[SevenNet-0 (machine-learned potential)] MgHf2O5 (Cmcm, no. 63): volume per atom = 14 A^3/atom
[SevenNet-0 (machine-learned potential)] Sb2S (Cmce, no. 64), at 2 GPa: volume per atom = 26 A^3/atom
[DFT (LDA)] cubic BaZrO3 (Pm-3m): volume per atom = 14 A^3/atom; vs experimental value: volume = 14.73 Å³/atom (diffraction)
[DFT-PBE] MnFeCo3Ni3 (P4mm, no. 99): volume per atom = 11 A^3/atom
[DFT-PBE] Ni2RhAl3 (P4/mmm, no. 123): volume per atom = 13 A^3/atom
[PET-OMAD-S (machine-learned potential)] PtAg2Cu3 (Cm, no. 8): volume per atom = 14 A^3/atom
[r2SCAN+rVV10] Ga2CS (R3m, no. 160): volume per atom = 16 A^3/atom
[DFT-PBEsol] GaAl5Sb3As3 (Pm, no. 6): volume per atom = 26 A^3/atom
[DFT-PBE] TiWSi4 (F222, no. 22), +1.6% biaxial strain in the (001) plane: volume per atom = 14 A^3/atom
[DFT-r2SCAN] W2Ni (Fm-3m): volume per atom = 16 A^3/atom
[DFT-r2SCAN] Mo2Al3 (I4/mmm, no. 139): volume per atom = 15 A^3/atom
[DFT-PBEsol] Ba2AlTaO6 (barium aluminum tantalate) (P4/mmm, no. 123), -1% biaxial strain in the (100) plane: volume per atom = 13 A^3/atom